Formula  Space group  System  Theory  Theoretical energy band gap [eV]  expt.
TaFeC (tantalum iron carbide)  P4/mmm  -  r2SCAN  0.0  -
MnMoO6  Pc  no spin  r2SCAN  0.0  -
Ag2BiGeO5  P21/c  -  r2SCAN+rVV10  0.0  -
K3SiTe3  C2/m  -  HSE06  2.6  -
K5Ti2F13 (potassium titanium fluoride)  Cm  -  GW (G₀W₀@r2SCAN)  8.0  -
ScSbF6  P1  -  r2SCAN+rVV10  4.7  -
PdAs4 (palladium arsenide)  P21/c  -  r2SCAN  0.0  -
rutile VO2  -  -  r2SCAN+U  0.0  VO2 (monoclinic M1, P21/c): band gap = 0.6 eV